Calculated properties

r²SCAN gives HfVCSi (P4/mmm) a minimum optical phonon frequency ω_min at the Γ point (imaginary modes negative) of -264.2 1/cm.
r²SCAN gives RuAl2 (P4/mmm) an electron-phonon resistivity at 300 K of 8.0 micro-ohm cm.
MS2 gives CsCl-type MgPd (Pm-3m) (+1% biaxial strain in the (001) plane) a V/N of 15.4 Å³/atom. When unstrained MgPd (Pm-3m) is measured, the volume is 15.78 Å³/atom (diffraction).
r²SCAN gives zinc-blende TaN (F-43m) a V/N of 13.3 Å³/atom. Experiment gives TaN (P6/mmm) a volume of 11.31 Å³/atom (diffraction).
PBEsol gives rhombohedral Al4C3 (under 4 GPa pressure) a lattice constant a of 3.314 angstrom, a unit cell dimension c of 24.79 angstrom, a D_calc of 3.043 g cm⁻³, a ⟨dNN⟩ of 1.951 angstrom, a distance from carbon to the closest atom in its first coordination shell of 1.906 angstrom and a maximum first-shell bond length around carbon of 2.152 angstrom. Experiment gives Al4C3 (D7_1, R-3m) at ambient pressure a = 3.338, c = 25.117 Å. Experiment gives Al4C3 (R-3m) at ambient pressure a density of 2.99 g/cm³ (theoretical density).
r²SCAN gives WRuN (P4/nmm) a heat of formation of -0.07 eV per atom.
LDA gives ordered K1.25Na0.75S (P-43m) a mixing enthalpy with respect to Fm-3m Na2S and Fm-3m K2S of 44.65 meV/atom.
PBEsol predicts that NaCl-type ScAs ((001) biaxial strain, ε = -1%) has a product of resistivity and electron mean free path along the c direction of 36.32 10⁻¹⁶ Ω m², an elastic strain energy of 3.042 meV/atom and an average in-plane stress (tensile positive) of -2.517 GPa.
PBEsol predicts that rock-salt HfC (under 8 GPa pressure) has a Poisson's ratio from the Hill-averaged bulk and shear moduli of 0.208, a vL (polycrystal) of 6.504 km s⁻¹, a polycrystalline transverse sound velocity of 3.949 km s⁻¹ and a Debye temperature ΘD from the average sound velocity of 569.8 K. In experiments on HfC (NaCl type, Fm-3m) at ambient pressure, the Debye temperature is 461 K (298 K, diffraction, X-ray Debye-Waller factors). In experiments on HfC (cubic, Fm-3m) at ambient pressure, the Poisson's ratio is 0.18.
PBEsol predicts that PdAsS (P213) has a Poisson's ratio from the Hill-averaged bulk and shear moduli of 0.340, a vL (polycrystal) of 5.139 km s⁻¹, a polycrystalline transverse sound velocity of 2.530 km s⁻¹ and a Debye temperature ΘD from the average sound velocity of 326.8 K.
LDA predicts that KInTe2 (I4/mcm) (on the lattice of TlInTe2) has a calculated Eg (direct) of 1.036 eV.
PBE gives 2H-SiC ((10-10) biaxial strain, ε = -0.5%) an elastic strain energy of 1.127 meV/atom and an average in-plane stress (tensile positive) of -2.740 GPa.
r²SCAN predicts that LaCuSi (P63/mmc) has an isotropically averaged Drude plasma energy of 2.312 eV, an ab-plane unscreened plasma frequency of 2.654 eV, an unscreened plasma frequency along c of 1.396 eV, a directionally averaged resistivity–mean free path product of 41.47 10⁻¹⁶ Ω m², a basal-plane ρλ of 33.44 10⁻¹⁶ Ω m² and a product of resistivity and electron mean free path along the c direction of 79.72 10⁻¹⁶ Ω m².
PBEsol predicts that Sc2InN3 (I4/mmm) ([001] axis strained uniaxially by +2.4%) has an average lateral strain of -0.560 %.
PBEsol predicts that WMoCSi (P3m1) has a Debye temperature ΘD from the average sound velocity of 569.2 K.
SevenNet-0 (machine-learned potential) predicts that B19 MoIr has a V/N of 15.0 Å³/atom. As measured, it has a volume of 14.64 Å³/atom (diffraction).